DFT results

## Sc4NS (C2/m), (010) surface, 6.7 Å film
DFT-PBEsol results
density of states N(E) averaged over approximately EF ± 0.2 eV: 0.991 states/eV per atom

## La5As4Bi (R-3m), (11-20) surface, 4.4 Å film
DFT-PBEsol results
ionization energy: 3.62 eV

## TiTa3 (#123), neutral Ta vacancy (VTa) (next to 8 Ta), 32-atom cell, Ti-rich
DFT-HSE06 results
remark: doubtful: it includes the strain energy of another functional's geometry
E_f: 2.46 eV

## TaMo2Si2C5 (#156), neutral C vacancy (VC) (site 2 of 5), 40-atom cell, from the pure elements
DFT-PBEsol results
E_f: 0.35 eV

## Nb2Cu3Al (#194), (10-10) surface, 4.3 Å film
HSE12s results
remark: doubtful
workfunction: 3.70 eV

## pyrite-type GeN2, Be replacing Ge (BeGe), 1 in 16
DFT-PBEsol results
substitution energy E_sub: 0.37 eV

## SrCu (#166), (11-20) surface, 8.5 Å film
DFT-HSE06 results
workfunction: 2.78 eV

## Sn2HgBi2 (P-1)
DFT (LDA) results
remark: doubtful: it includes the strain energy of another functional's geometry
formation enthalpy: 0.01 eV atom⁻¹

## Hg2SeTe (I-42m)
DFT-r2SCAN results
volume: 32.5 A^3/atom

## Ge6SSe2Te3 (#1), neutral Te vacancy (VTe) (site 1 of 3), 24-atom cell, from the pure elements
DFT-HSE06 results
remark: doubtful: it includes the strain energy of another functional's geometry
E_f: 2.15 eV

## anti-ThCr2Si2-type La2BiO2
mBEEF results
density of states N(E) averaged over approximately EF ± 0.4 eV: 0.166 states/eV per atom

## Ca6Au5Cu (#12), neutral Cu antisite on the Au site (CuAu) (site 3 of 3), 36-atom cell
optB88-vdW results
density of states N(E) averaged over approximately EF ± 0.4 eV: 0.651 states/eV per atom

## 1T-platinum(IV) sulfide (#164)
r2SCAN+D3(BJ) results
calculated band gap: 0.74 eV
lab value: band gap = 0.7 eV (powder, quoted from Hulliger)

## HfSnO4 (#119), neutral O vacancy (VO) (next to 1 Hf and 2 Sn), 30-atom cell
DFT-HSE06 results
calculated largest energy gap near the Fermi level: 2.742 eV
calculated E_LUMO − E_HOMO: 2.742 eV

## GaAlNAs (Cm), Sn substituting for Ga (next to 3 N), 1 in 9
DFT-r2SCAN results
substitution energy E_sub: 1.46 eV

## Ta2Nb4As3P3 (#5), Sb replacing P (SbP) (next to 3 Nb and 3 Ta), 1 in 9
PET-OMAD-S+D3(BJ) (machine-learned potential) results
substitution energy E_sub: 2.46 eV